Calculated properties

formula; space group; theory; remark; theoretical band gap [eV]; experimental value
Zr2HfCl6; #8; HSE06; -; 1.41; -
Ba2Ge3SiO10; C2/m; HSE06; -; 4.25; -
In31EuAs31S; #160; HSE06; -; 0.41; -
Al20Nb2Pr; #227; r2SCAN; 4f levels left out; 0.00; -
Cd16PbGe15As32; P-4; HSEsol; -; 0.47; -
GaMnDy; #189; r2SCAN; 4f levels left out; 0.00; -
ordered K0.5Na0.5LaVO4; #129; HSE06; -; 2.84; -
TcIn22Sc8CaS48; #146; HSE06; -; 1.97; -
Al5C3N; #194; r2SCAN+rVV10; -; 1.82; Al5C3N (alloy, P63/mmc): band gap = 2.2 eV
MgLiNaSiTe4; #82; r2SCAN; -; 1.98; -
VP2O6; #15; HSE06; -; 4.14; -
InMnO4F2; #67; HSE06; -; 3.31; -